- tetragonal Br<sub>8</sub>Cu<sub>2</sub>Zn<sub>3</sub> in P-4: HSE06 calculated least direct gap 3.46 eV, calculated band gap with spin-orbit coupling 3.19 eV
- Sc3Se4 in I4/mmm: r²SCAN shear modulus 50 GPa, Young's modulus 122 GPa
- monoclinic O<sub>32</sub>SiSn<sub>2</sub>TcZr<sub>12</sub> in C2: r²SCAN (remark: the magnetic order is undecided) net magnetic moment 0.06 μB per atom
- β′-MoO<sub>3</sub>: r2SCAN+U net magnetic moment 0.00 μB per atom
- orthorhombic S<sub>5</sub>Ti in Cmcm: r2SCAN+rVV10 volume 20.3 Å³ per atom
- CsNi3Ge3 in P-3m1, element: Li: r2SCAN+rVV10 calculated band gap once filled with Li 0.00 eV
- orthorhombic Ag<sub>5</sub>BiCs<sub>12</sub>LiTa<sub>5</sub>Te<sub>24</sub> in F222: r²SCAN calculated band gap with spin-orbit coupling 0.62 eV
- CsCl-type FeSi, elements: metals: r²SCAN energy of the cheapest swap of two unlike atoms 3.96 eV
- ScInSe2 in R-3m: r2SCAN+rVV10 volume 25.0 Å³ per atom
- cubic AgIrO<sub>3</sub> in F-43m, share: 10: HSE06 with 10% exact exchange band gap by HSE06 with 10% exact exchange 0.00 eV
- BaSr2Sc6Zr6Sb6S3 in Pmmn: r²SCAN shear modulus 39 GPa, Young's modulus 98 GPa
- orthorhombic AgBa<sub>2</sub>Li<sub>3</sub>Te<sub>4</sub> in Pmc2<sub>1</sub>: r2SCAN+rVV10 net magnetic moment 0.00 μB per atom
- trigonal CNbTa in P3m1: r²SCAN density 11.33 g/cm³, energy above competing phases 3 meV/atom, cohesive energy 7.98 eV/atom, states at Fermi level 0.23 per eV per atom
- KBiSe2 in R-3m: r²SCAN binding energy of a hydrogen-like donor 5.7 meV, orbital radius of a hydrogen-like donor 42.4 Å, static permittivity that screens a point charge 32.0
- Ti8CN2 in C2/m, (100) surface: r²SCAN surface energy 2.05 J/m²
- monoclinic AsIr<sub>2</sub>S<sub>2</sub>Sb in P2<sub>1</sub>: r2SCAN+rVV10 net magnetic moment 0.00 μB per atom
- ScIr3B in Pm-3m: GGA-PBEsol bulk modulus 260 GPa
- cubic GdH<sub>6</sub>NaRb<sub>2</sub> in Fm-3m: r2SCAN+rVV10 shear modulus 15 GPa, Young's modulus 36 GPa
- Ca3SbN in Pm-3m: r2SCAN+rVV10 volume 22.5 Å³ per atom [measured: volume = 22.87 Å³/atom (diffraction)]
- monoclinic ClLaO<sub>4</sub>W in P2<sub>1</sub>/c: r²SCAN bulk modulus 75 GPa
- FeAl in P4/mmm: r²SCAN shear modulus 57 GPa, Young's modulus 146 GPa [measured: FeAl (Pm-3m): Young's modulus = 260 GPa]
- monoclinic CsN<sub>8</sub>O<sub>4</sub>Zr<sub>10</sub> in P2<sub>1</sub>/m: r²SCAN mean surface energy of the equilibrium shape 0.58 J/m², share of the equilibrium shape on its main form of face 75 %, flatness of the equilibrium shape 5.81, elongation of the equilibrium shape 1, sphericity of the equilibrium shape 0.57, formation energy of a 5 nm particle -2.200 eV per atom
- rhombohedral CsLuO<sub>2</sub> in R-3m: r²SCAN shear modulus 52 GPa, Young's modulus 132 GPa
- cubic B<sub>6</sub>BaO<sub>10</sub> in P2<sub>1</sub>3: r²SCAN (remark: with most of the surface rearranged) mean surface energy of the equilibrium shape 0.61 J/m², share of the equilibrium shape on its main form of face 88 %, flatness of the equilibrium shape 1, elongation of the equilibrium shape 1, sphericity of the equilibrium shape 0.93, formation energy of a 5 nm particle -2.624 eV per atom
- Pd4Cu3Al9 in P-3m1, interstitial He: r²SCAN binding energy of one added He atom -1.37 eV, volume that one added He atom takes up 3.9 Å³, change of the cell's net moment with one He atom added 0.00 μB
- (010)-oriented CrB-type ScSi surface: r²SCAN surface energy 1.21 J/m²
- Mg6ScHf5N12 in P2/m: r²SCAN formation energy -1.62 eV per atom
- orthorhombic B<sub>2</sub>CaFe in Pnma: r²SCAN shear modulus 78 GPa, Young's modulus 185 GPa
- cubic AlBaSi in P2<sub>1</sub>3: r²SCAN largest atomic moment 0.07 μB, magnetisation 0.00 T, size of the spin polarisation at Fermi level 0.00 %, lead of parallel spins over the best other order -13.1 meV per magnetic atom
- rhombohedral Li<sub>2</sub>Mg<sub>2</sub>O<sub>3</sub> in R-3m: r²SCAN bulk modulus 129 GPa
- (001)-oriented orthorhombic As<sub>2</sub>Ba<sub>4</sub>Te surface in Pnma: r2SCAN+rVV10 surface energy 0.51 J/m²
- Ag2PbTe3 in P-3m1: r2SCAN+rVV10 net magnetic moment 0.00 μB per atom